DFT results

[DFT-PBE] LaLuSi2O7 (space group C2), +2.25% shear strain between [100] and [010] (remark: doubtful): directionally averaged hole effective mass (harmonic mean) = 1.950 mₑ
[DFT-PBE] corundum-type indium oxide, -0.5% biaxial strain in the (10-10) plane: c = 14.69 Å, mass density = 6.982 g/cm3, ⟨dNN⟩ = 2.152 Å, distance from indium to the closest atom in its first coordination shell = 2.151 Å, distance from indium to the furthest atom in its first coordination sphere = 2.293 Å, lattice strain Δd/d0 of the (101̄0) planes = 0.461 % [lab value: unstrained In2O3 (corundum type, R-3c): a = 5.49, c = 14.52 Å; unstrained In2O3 (α, corundum, R-3c): density 7.3115 g/cm³]
[rSCAN] InGa3Al3P7 (space group Cm) (remark: doubtful: it includes the strain energy of another functional's geometry): formation energy from the elements = -0.59 eV atom⁻¹
[DFT-r2SCAN] HfN (space group P63/mmc), +1.6% uniaxial strain along [0001]: DOS within ~0.2 eV of EF = 0.263 states/eV per atom, E_strain = 4.690 meV atom⁻¹, uniaxial stress (tension positive) = 8.623 GPa
[PET-OMat-S (machine-learned potential)] Sr2NiTeO6 (space group I4/m) (remark: not the ground state): cell volume per atom = 12.8 Å³ per atom [lab value: Sr2NiTeO6 (C2/m): volume 12.34 Å³/atom (diffraction)]
[DFT-PBEsol] Al₂PBr, two-dimensional structure: calculated band gap Eg = 0.46 eV
[DFT-PBEsol] Mg2AgCd (space group Fm-3m), at 8 GPa: cell parameter a = 6.491 Å, mass density = 6.532 g/cm3, ⟨dNN⟩ = 2.811 Å, distance from cadmium to the closest atom in its first coordination shell = 2.811 Å, distance from cadmium to the furthest atom in its first coordination sphere = 2.811 Å, relative volume change = -9.622 %
[DFT-r2SCAN] TaNbVN3 (space group P3m1): DOS within ~0.4 eV of EF = 0.271 states/eV per atom
[DFT-r2SCAN] Al₃SbAs₂ (space group P3m1): formation energy from the elements = -0.47 eV atom⁻¹
[PET-OMat-S (machine-learned potential)] SbFeNi2O6 (space group R3), +1% biaxial strain in the (0001) plane: E_strain = 2.254 meV atom⁻¹, mean in-plane normal stress in the tension-positive convention = 3.299 GPa
[PET-OMat-S (machine-learned potential)] tantalum nitride (space group I4₁md), -1% biaxial strain in the (110) plane: cell volume per atom = 10.8 Å³ per atom [lab value: unstrained TaN (P6/mmm): volume 11.31 Å³/atom (diffraction)]
[DFT-PBE] CdZnPBr (space group Cm): formation energy from the elements = -0.34 eV atom⁻¹
[DFT-PBE] LaLuAl₂O₆ (space group P4/mmm): electron band mass = 0.53 mₑ
[Tersoff (force field)] cubic gallium arsenide, +6.75% shear strain between [110] and [001] (remark: without LO-TO splitting): highest phonon wavenumber at q = 0 (without LO–TO splitting) = 351 cm⁻¹ [lab value: unstrained GaAs (F-43m): highest zone-centre phonon 269 cm⁻¹ (far-infrared ellipsometry)]
[MS2] AlB₃N₃P (space group Cm): calculated minimum direct energy gap = 1.378 eV
[rev-vdW-DF2] InB5N4As2 (space group Cm) (remark: doubtful: the cell's symmetry or starting geometry may have kept it from a lower structure): DOS within ~0.4 eV of EF = 0.095 states/eV per atom
[DFT (LDA)] ScAl₄GaN₆ (space group P3m1): elastic constant C13 = 117.6 GPa, elastic constant C33 = 338.2 GPa, elastic constant C44 = 66.46 GPa
[DFT-PBEsol] InGaCuO4 (space group R3m), +2% uniaxial strain along [0001]: magnetic moment per atom = 0.14 μB/atom
[HSE06@PBE] tin monosulfide, two-dimensional structure: calculated band gap Eg = 1.98 eV
[DFT-PBEsol] ZrTa2N3 (space group P-3m1): cell volume per atom = 10.9 Å³ per atom
[DFT-PBE] HfSSe, sheet: electron affinity = 4.98 eV
[SevenNet-0 (machine-learned potential)] BAlAsSb (space group Pm): cell volume per atom = 20.6 Å³ per atom
[DFT-PBE] Ge₃C (space group P4̄m2): cell volume per atom = 17.6 Å³ per atom
[DFT-r2SCAN] ThCoAl₄ (space group Cmcm): DOS within ~0.4 eV of EF = 0.383 states/eV per atom